Calculated properties

Mo in Im-3m, at 4 GPa
functional: spline MEAM (force field)
average volume per atom: 15.6 Å³/atom
lab value: Mo (Im-3m) at ambient pressure: volume 15.59 Å³/atom (diffraction)

Sr2HfTiO6 in I4/m, -1% biaxial strain in the (001) plane
functional: DFT-PBEsol
average volume per atom: 12.4 Å³/atom